Calculated properties

According to r²SCAN, YCo3Ni2 (space group P6/mmm) has an Y local moment of -0.19 μB, a Co local moment of 1.87 μB and a Ni local moment of 0.59 μB.

At the r2SCAN+rVV10 level, C10H13NO3 (space group P-1) shows an electron m* at 9° relative to the a–b plane normal of 3.8 m_e, a m_e* at 9° from [110] of 29 m_e and a m_e* at 9° from [1−10] of 41 m_e.

According to r²SCAN, Y2Sc3S4 (space group P-3m1) has a density of states at the Fermi level of 0.65 per eV per atom.

At the r²SCAN level, Sc6BiAs2P3 (space group C2/m) shows an incompressibility of 91 GPa.

According to r²SCAN, BaAgF5 (space group P-1) has a bulk/shear modulus ratio of 3.11, a longitudinal acoustic velocity of 3.14 km/s, a S-wave velocity V_S of 1.49 km/s, a v_m of 1.68 km/s, a characteristic Debye temperature Θ of 201 K and a minimum lattice thermal conductivity of 0.55 W m⁻¹ K⁻¹.

According to r²SCAN, Ho3Ni6Al2 (space group Im-3m) has an incompressibility of 113 GPa.

At the r²SCAN level, CaNi2SiP (space group I4mm) shows a visible light transmission (VLT) through a 10 nm film of 48 %, a hyperbolic window width of 0.00 eV and an interband ε_2 averaged over 800–2500 nm of 26.

At the r²SCAN level, CsK5O (space group C2/c) shows a per-atom electron population of the occupied Cs(5p) states of 5.9, a centre of gravity of the occupied Cs 5p states with respect to the Fermi energy of -10.28 eV, a per-atom electron population of the occupied K(3p) states of 5.9, a centre of gravity of the occupied K 3p states with respect to the Fermi energy of -16.00 eV, a per-atom electron population of the occupied O(2p) states of 5.4 and a centre of gravity of the occupied O 2p states with respect to the Fermi energy of -1.92 eV.

At the r2SCAN with spin–orbit coupling level, Sc2Se3 (space group R-3c) shows an energy separation between the VBM and the split-off band of 0.42 eV, a spin-orbit-induced spin splitting in the valence band of 0.00 meV, a coefficient α of the SOC-induced valence-band spin splitting of 0.00 eV Å, a conduction band spin-splitting energy of 0.00 meV and a spin-splitting coefficient α_CB of 0.00 eV Å.

According to r²SCAN, TiBi2 (space group Fddd) has an incompressibility of 78 GPa.

According to r2SCAN+rVV10, K2ThCl8 (space group C2/m) has an average QTAIM charge of K of 0.88 e, an average QTAIM charge of Th of 2.63 e and an average QTAIM charge of Cl of -0.55 e.

At the r²SCAN level, LaNiCu (space group C2/m) shows a free-carrier plasma frequency of 3.56 eV, an rms Fermi velocity ⟨v_F²⟩^(1/2) of 3.52 ×10⁵ m/s, a resistivity–mean free path product (ρλ) of 14.8 ×10⁻¹⁶ Ω m², a minimum plasma energy ħω_p of 3.21 eV, a largest principal value of ω_p of 4.06 eV and a ρ × λ (best axis) of 12.0 ×10⁻¹⁶ Ω m².

According to r²SCAN, Sm3MgAlS7 (space group P6_3) has an electron density-of-states effective mass of 3.9 m_e, an effective density of states in the conduction band at 300 K of 2e+20 cm⁻³, an energy separation between the two lowest conduction bands of 0.00 eV, an effective hole mass of 1.1 m_e, a m*_DOS,h of 1.6 m_e and a 300 K effective density of valence-band states N_V of 5.1e+19 cm⁻³.

At the r2SCAN+rVV10 level, Nb2PdSe4S2 (space group C2/m) shows a Pd–Se nearest-neighbor distance of 2.45 angstrom and a Nb–S nearest-neighbor distance of 2.50 angstrom.

At the r²SCAN level, CrNi12Al3 (space group P4/mmm) shows an incompressibility of 201 GPa.

According to r²SCAN, Bi(HSO4)3 (space group P6_3) has a mean Bader atomic volume of bismuth of 16.4 Å3, a mean Bader atomic volume of hydrogen of 1.7 Å3, a mean Bader atomic volume of sulfur of 3.5 Å3 and a mean Bader atomic volume of oxygen of 15.6 Å3.

According to r2SCAN+rVV10, Ba2CuAgAs2 (space group P-6m2) has a per-atom electron population of the occupied Ba(5p) states of 6.0, a mean energy of the filled barium 5p states measured from the valence band edge of -13.91 eV, a per-atom electron population of the occupied Cu(3d) states of 9.8, a mean energy of the filled copper 3d states measured from the valence band edge of -3.04 eV, a per-atom electron population of the occupied Ag(4d) states of 9.8 and a mean energy of the filled silver 4d states measured from the valence band edge of -5.37 eV.

At the r2SCAN+U level, BaCoO2Br (space group Cmcm) shows an absolute value of eQV_zz/h at the cobalt nucleus of 147 MHz, a highest nuclear quadrupole resonance frequency of cobalt of 31.4 MHz, an electric field gradient V_zz at O of -2.83 ×10²¹ V/m², a η_Q(O) of 0.85, an absolute value of eQV_zz/h at the oxygen nucleus of 1.75 MHz and a highest nuclear quadrupole resonance frequency of oxygen of 0.475 MHz.

At the r²SCAN level, Ba7SiN6 (space group Pbcn) shows a Si–N nearest-neighbor distance of 1.80 angstrom and a Ba–N nearest-neighbor distance of 2.59 angstrom.

According to r²SCAN, Hf2Co2Sn (space group P4/mbm) has a largest sphere-integrated spin magnetisation of 1.38 μB, a splitting between spin-up and spin-down bands averaged over the top 1 eV of filled states of 0.072 eV, a splitting between spin-up and spin-down bands averaged over the bottom 1 eV of empty states of 0.074 eV, a max. current spin polarization P_max of 23 % and a relative energy of the lowest-lying non-altermagnetic spin structure (lowest altermagnet taken as zero) of 36 meV per magnetic atom.

According to r²SCAN, Fe12N5 (space group P-31m) has an average volume per atom of 10 Å³ per atom. In experiments on Fe12N5 (P-31m), the volume is 9.40 Å³/atom (diffraction).

According to r2SCAN+rVV10, RbCuThTe3 (space group Cmcm) has an absolute value of eQV_zz/h at the copper nucleus of 1.46 MHz, a highest nuclear quadrupole resonance frequency of copper of 0.754 MHz, an electric field gradient V_zz at Th of -3.19 ×10²¹ V/m², a η_Q(Th) of 0.73, an absolute value of eQV_zz/h at the thorium nucleus of 240 MHz and a highest nuclear quadrupole resonance frequency of thorium of 66.3 MHz.

According to r²SCAN, NbRh3 (space group Pm-3m) has a wavelength of the dip in reflectivity of 560 nm and a reflectivity at the bottom of the spectral dip of 62 %.

According to r²SCAN, Rb2KPbF8 (space group P2/m) has a calculated direct gap E_g^dir of 2.24 eV and a calculated band gap in the presence of spin-orbit coupling of 2.20 eV.